PBE predicts that HfSi2GeO8 (P2/m) has a mass per unit volume of 6.282 g/cm^3, a mean NN distance of 1.844 Å, a unit cell dimension a of 4.453 Å, a unit cell dimension b of 2.888 Å, a c-axis lattice parameter of 8.950 Å and a ∠(a, c) of the conventional cell of 90.89 °.

PET-OMAD-S (machine-learned potential) predicts that monoclinic Y2GeO5 (C2/c) (biaxial ε_∥ = -0.8%, (001) plane) has a total energy per atom referenced to zero strain of 1.153 meV atom⁻¹ and a mean in-plane normal stress in the tension-positive convention of -1.672 GPa.

PBEsol predicts that monoclinic YSc2In3N6 (C2/m) (under uniaxial strain of +1.6% in the [010] direction) (remark: doubtful: the gap is so narrow that the bands may be crossed or inverted) has a calculated E_gap of 0.1 eV.

PBE gives Ag5CuSn2 (Immm) a longest Sn–neighbour distance in the first coordination sphere of 3.613 Å.

r2SCAN predicts that orthorhombic TiNbSi4 (F222) (biaxial ε_∥ = -2.25%, (001) plane) has a N(E) within ~0.2 eV of E_F of 0.255 states/eV per atom.

MACE-MPA-0 (machine-learned potential) predicts that monoclinic HfTaC2 (P2/m) (remark: without LO-TO splitting) has a highest phonon wavenumber at q = 0 (without LO–TO splitting) of 681 1/cm.

PBE+U gives MnGaAl3O7 (Cmme) a unit cell dimension a of 8.993 Å, a unit cell dimension b of 13.54 Å and a c-axis lattice parameter of 4.871 Å.

PBE gives vacancy-ordered double perovskite Cs2PdCl6 (Fm-3m) a unit cell dimension a of 10.55 Å, a mass per unit volume of 3.312 g/cm^3 and a mean NN distance of 2.658 Å. Experiment gives it a = 10.16 Å (K2PtCl6 type).

PBE0 gives stannite-type Cu2ZnSnSe4 (at 4 gigapascals) a calculated E_gap of 1.4 eV. Measurements on Cu2ZnSnSe4 (tetragonal (kesterite or stannite), I-4) at ambient pressure find a band gap of 0.95 eV (300 K, spectroscopic ellipsometry).

HSEsol predicts that Ag2SeBr6 (Fm-3m) has a calculated E_gap of 2.1 eV.

RPBE+D3 predicts that wurtzite ZnO (P63mc) has a volume of 12 Å³/atom. Experimentally, ZnO (P63mc) has a volume of 11.90 Å³/atom (298 K, diffraction).

PET-MAD-S 1.6 (machine-learned potential) predicts that Ir4Ga3Si (Im-3m) (remark: without LO-TO splitting) has a highest phonon wavenumber at q = 0 (without LO–TO splitting) of 227 1/cm.

PBE gives rhombohedral GaFeO3 (R32) (biaxial ε_∥ = +2.4%, (11-20) plane) (remark: not the ground state) a largest on-site spin moment of 4.031 Bohr magnetons, a total energy per atom referenced to zero strain of 10.19 meV atom⁻¹ and a mean in-plane normal stress in the tension-positive convention of 6.476 GPa. Experimentally, unstrained GaFeO3 (Pna21) has an ordered moment of 3.9 μB (for Fe, Fe1 site).

PBEsol predicts that monoclinic ZrTaNb4N6 (C2/m) has a N(E) within ~0.4 eV of E_F of 0.325 states/eV per atom.

EAM (force field) gives Fe2PtPd (P4/mmm) (-1% biaxial strain in the (100) plane) a total energy per atom referenced to zero strain of 1.440 meV atom⁻¹ and a mean in-plane normal stress in the tension-positive convention of -1.807 GPa.

GFN1-xTB (tight binding) gives tetragonal CSi3 (P-4m2) a G_Hill of 67.34 GPa, a Hill-averaged Young's modulus of 172.1 GPa, a C11 of 221.6 GPa, a C12 of 73.56 GPa, a C13 of 94.73 GPa and a C33 of 192.5 GPa.

PBE+D3(BJ) gives monoclinic ordered Hf0.5Zr0.5Se2 (C2/m) a volume of 24 Å³/atom.

PET-OMat-S (machine-learned potential) predicts that La3Rh2 (R-3) has a formation energy of -0.7 eV/atom.

rVV10 gives Pt3S4Se2 (P-3m1) (+1.5% biaxial strain in the (0001) plane) a unit cell dimension a of 3.741 Å, a c-axis lattice parameter of 14.96 Å, a mass per unit volume of 7.979 g/cm^3, a mean NN distance of 2.486 Å, a minimum first-shell coordination distance d_min of S of 2.463 Å and a longest S–neighbour distance in the first coordination sphere of 2.475 Å.

MACE-MPA-0 (machine-learned potential) predicts that K3ClI2 (P-3m1) (+2.4% biaxial strain in the (11-20) plane) has a volume of 42 Å³/atom.

SevenNet-l3i5 (machine-learned potential) gives rhombohedral ordered Na0.8Li0.2F (R-3m) a G_Hill of 25.80 GPa, a Hill-averaged Young's modulus of 65.43 GPa, a C11 of 76.89 GPa, a C12 of 34.53 GPa, a C13 of 28.20 GPa and a C33 of 87.11 GPa.

PBE predicts that WAg (Pm-3m) (at 4 GPa) has a N(E) within ~0.2 eV of E_F of 1.248 states/eV per atom and an average v_F of 3.796 10⁵ m/s.

MACE-MPA-0 (machine-learned potential) predicts that rhombohedral CdSnN2 (R3m) has a G_Hill of 37.48 GPa, a Hill-averaged Young's modulus of 102.0 GPa, a C11 of 180.2 GPa, a C12 of 97.32 GPa, a C13 of 82.28 GPa and a C33 of 211.2 GPa.

TPSS predicts that Sn2CSi (Pmm2) has a N(E) within ~0.2 eV of E_F of 0.309 states/eV per atom and an average v_F of 7.546 10⁵ m/s.

MACE-MPA-0 (machine-learned potential) predicts that a free-standing 2D crystal of Nb4Te3SSe4 (uniaxial ε = +0.8% along the shortest lattice translation) has a total energy per atom referenced to zero strain of 0.484 meV atom⁻¹ and a 2D uniaxial stress σ (positive in tension) of 0.530 N/m.

rev-vdW-DF2 gives ScGe2SbSe5 (P3m1) a unit cell dimension a of 3.961 Å, a c-axis lattice parameter of 15.98 Å, a mass per unit volume of 5.405 g/cm^3, a mean NN distance of 2.744 Å, a minimum first-shell coordination distance d_min of Sb of 2.771 Å and a longest Sb–neighbour distance in the first coordination sphere of 3.062 Å.

SevenNet-l3i5 (machine-learned potential) gives rhombohedral Al2O3 (R3m) (biaxial ε_∥ = +1.5%, (0001) plane) (remark: without LO-TO splitting) a highest phonon wavenumber at q = 0 (without LO–TO splitting) of 757 1/cm. As measured, unstrained Al2O3 (corundum, R-3c) has a highest zone-centre phonon of 751 cm⁻¹ (ceramic, Raman backscattering).

LDA predicts that trigonal InAl2P2As (P3m1) (sheared by +3.38% between the [1-100] and [11-20] axes) has an electron band mass of 0.35 m0.

PBEsol predicts that monoclinic Fe3Se4 (C2/m) (ferromagnetic (010) sheets with alternating magnetization) has a total magnetic moment per atom of 0.0 μ_B/atom. Experiment gives Fe3Se4 (C2/m) a saturation moment per atom of 0.09857 μB (experimental value quoted from Adachi 1961).

PBE gives CoAg2Al3 (P3m1) (-3% uniaxial strain along [1-100], other dimensions held) a N(E) within ~0.2 eV of E_F of 0.506 states/eV per atom, a spin polarization around the Fermi energy of -16.58 %, a largest on-site spin moment of 0.535 Bohr magnetons, a total energy per atom referenced to zero strain of 6.769 meV atom⁻¹ and a uniaxial stress σ (positive in tension) of -4.890 GPa.

PET-OMat-S (machine-learned potential) predicts that orthorhombic ordered PdGe0.5Si0.5 (Pmn21) has a volume of 16 Å³/atom.

PET-OMat-S (machine-learned potential) predicts that rhombohedral ordered GeS0.4Se0.6 (R-3m) has a formation energy of -0.2 eV/atom.